DFT results

## RbNaLiH3 [Imm2]
PBEsol+D3(BJ) results
calculated band gap: 2.79 eV

## ScRhAgAu [#47]
DFT (PBEsol) results
near-Fermi-level density of states (DOS, window half-width ≈ 0.2 eV): 0.132 states/eV per atom
isotropic shear modulus μ (Hill approximation): 68.52 GPa
modulus of elasticity (Hill average): 179.8 GPa
Drude plasma energy ħω_p averaged over directions: 3.074 eV
direction-averaged resistivity scaling figure of merit (ρ0λ): 36.44 10⁻¹⁶ Ω m²
polycrystalline Poisson's ratio ν (Hill average): 0.312

## CdO [#225], ε_biax = -0.75% in the (110) plane
r2SCAN meta-GGA results
remark: without LO-TO splitting
highest-frequency Γ mode without LO–TO splitting: 284 cm^-1
measured: unstrained CdO (rocksalt, Fm-3m): highest zone-centre phonon = 262 cm⁻¹ (infrared measurements)

## Al7P2As3Sb2 [#160]
TASK results
calculated lowest direct bandgap: 1.899 eV

## AgAuSn8 [C222], -2% biaxial strain in the (100) plane
r2SCAN meta-GGA results
V/N: 25.3 A^3/atom

## FeNi3B2 [#42]
optB88-vdW results
remark: not the ground state; doubtful: it includes the strain energy of another functional's geometry
formation energy per atom: -0.25 eV atom⁻¹

## CdHg5S4Te2 [#156], under uniaxial strain of +2% in the [11-20] direction
DFT (PBEsol) results
remark: without LO-TO splitting
highest-frequency Γ mode without LO–TO splitting: 269 cm^-1

## CrNb2CN2 [#71], ε_biax = +1.5% in the (010) plane
r2SCAN meta-GGA results
total magnetic moment per atom: 0.00 μB per atom